According to PET-OMat-S (machine-learned potential), L12 AlPt3 has a volume of 15.0 Å³/atom.
At the PW91 level, fluorite HfH2 (Fm-3m) shows a volume of 8.8 Å³/atom. Measurements on HfH2 (I4/mmm) find a volume of 8.79 Å³/atom (diffraction).
According to DFT (PBE), RuPdGe (P4/nmm) has a volume of 15.6 Å³/atom.
At the PET-OMAD-S (machine-learned potential) level, O2PbTeTi (I4mm, no. 107) (under an applied pressure of 5 GPa) shows a volume of 16.2 Å³/atom.
At the SevenNet-0+D3(BJ) (machine-learned potential) level, HfO8PbSi2 (Imm2, no. 44) shows a volume of 10.5 Å³/atom.
According to PET-MAD-S 1.6 (machine-learned potential), CHfSi (Fdd2, no. 43) (under an applied pressure of 1.5 GPa) has a volume of 13.8 Å³/atom.
According to DFT (PBE), WZ AsIn (under an applied pressure of 0.5 GPa) has a volume of 29.4 Å³/atom. In experiments on AsIn (F-43m) at ambient pressure, the volume is 27.79 Å³/atom (diffraction).
At the DFT (PBEsol) level, PdNiGeSi (Pm) shows a volume of 13.9 Å³/atom.
According to PET-MAD-S 1.6+D3(BJ) (machine-learned potential), C2SiZr (R3m, no. 160) (+2.25% strain applied along the [0001] axis) has a volume of 13.4 Å³/atom.
At the DFT (PBEsol) level, PbRe2 (I4/mmm, no. 139) shows a volume of 18.1 Å³/atom.
According to DFT (PBE), CuO3Sr2 (Immm, no. 71) (-0.75% strain applied along the [010] axis) has a volume of 14.8 Å³/atom. Measurements on unstrained CuO3Sr2 (Immm) find a volume of 14.54 Å³/atom (diffraction).
At the DFT (PBE) level, Cr3Fe3C (Fd-3m) shows a volume of 10.3 Å³/atom.
According to SevenNet-0+D3(BJ) (machine-learned potential), AsLu2O8P (I-4m2, no. 119) (biaxially strained by -0.8% in the (100) plane) has a volume of 11.9 Å³/atom.
At the PBE+D3(BJ) level, S4TaW (Cm, no. 8) (+1.2% strain applied along the [100] axis) shows a volume of 18.1 Å³/atom.
At the MACE-MPA-0 (machine-learned potential) level, AlB2 (P6/mmm) (-1.5% biaxial strain in the (0001) plane) shows a volume of 8.3 Å³/atom.
At the DFT (r2SCAN) level, Te (Pm-3m, no. 221) (under an applied pressure of 4 GPa) shows a volume of 30.5 Å³/atom. Experiment gives Te (P3121) at ambient pressure a volume of 33.94 Å³/atom (diffraction).
At the DFT (PBE) level, AlGa2O6Sc (R3, no. 146) (R3 atomic arrangement with 23% mixed pairs) shows a volume of 10.2 Å³/atom.
At the DFT (PBEsol) level, GaIn2P2Sb (P3m1, no. 156) shows a volume of 26.4 Å³/atom.
At the GFN1-xTB (tight binding) level, In3GaN4 (P3m1) shows a volume of 16.1 Å³/atom.
According to vdW-DF-C09, HgSSeZn (P3m1, no. 156) (biaxially strained by -1% in the (11-20) plane) has a volume of 24.1 Å³/atom.
At the PBE+D3(BJ) level, 1T-HfSe2 (P-3m1) shows a volume of 24.2 Å³/atom.
According to GFN1-xTB (tight binding), SnSi3Ge4 (P-43m) has a volume of 24.1 Å³/atom.
At the rev-vdW-DF2 level, Hf4SSe7 (P3m1, no. 156) shows a volume of 24.5 Å³/atom.
According to PET-OMat-S (machine-learned potential), NiAs-type MoN (P63/mmc) (at 5 GPa) has a volume of 9.9 Å³/atom. Experiment gives MoN (P63mc) at ambient pressure a volume of 10.01 Å³/atom (diffraction).
At the rev-vdW-DF2 level, AsPRu (Pmn21, no. 31) shows a volume of 16.0 Å³/atom.
According to rev-vdW-DF2, HfN2W (P-3m1, no. 164) has a volume of 10.8 Å³/atom.
According to DFT (PBEsol), CsK (Pm-3m, no. 221) (biaxially strained by -2% in the (001) plane) has a volume of 88.6 Å³/atom.
According to SCAN, BrClK2 (P4/mmm, no. 123) has a volume of 32.8 Å³/atom.
According to DFT (PBE), Fe4Ni3Pt (Cmmm, no. 65) (+2% strain applied along the [010] axis) has a volume of 12.1 Å³/atom.
At the MACE-MPA-0 (machine-learned potential) level, HfO8SnZr2 (P-4m2, no. 115) shows a volume of 11.7 Å³/atom.
At the DFT (LDA) level, CNZr2 (Pmmn, no. 59) shows a volume of 12.1 Å³/atom.
At the DFT (PBEsol) level, CdCu2 (P63/mmc, no. 194) (+2% strain applied along the [11-20] axis) shows a volume of 14.2 Å³/atom.